Compound; Symmetry; Case; measured; Functional; B_0 [GPa]
La2Zr2O7; C2/m; -; La2Zr2O7 (Fd-3m): bulk modulus 168 GPa (powder, synchrotron XRD in a diamond anvil cell); DFT-PBEsol; 99
BaTiP2; R-3m; -; -; PET-OMat-S (machine-learned potential); 69
MgO; -; -; bulk modulus 167 GPa (300 K); PET-OMat-S (machine-learned potential); 153
rhombohedral Ta2Ag2C; R-3m, no. 166; -; -; DFT-HSE06; 150
cubic VRuFeIn; F-43m, no. 216; on the lattice of TaRuFeIn; -; DFT-PBEsol; 155
rhombohedral Fe7V6; R-3m, no. 166; -; -; PET-OMat-S (machine-learned potential); 170
monoclinic Cr2Fe3Ni4; C2/m, no. 12; -; -; SevenNet-l3i5 (machine-learned potential); 145
monoclinic Cs2PbHfSe4; P2/m, no. 10; -; -; DFT-PBEsol; 38